First-principles data

| Formula | Symmetry | experiment | Functional | Remark | Highest optical phonon frequency at Γ [cm-1] |
|---|---|---|---|---|---|
| monoclinic GaTe | C2/m, no. 12 | highest zone-centre phonon 283 cm⁻¹ (monoclinic layered, single crystal, 300 K, micro-Raman) | LAK | without LO-TO splitting | 271 |
| Y-123 (Ba2YCu3O7) | - | - | revPBE+D3 | without LO-TO splitting | 584 |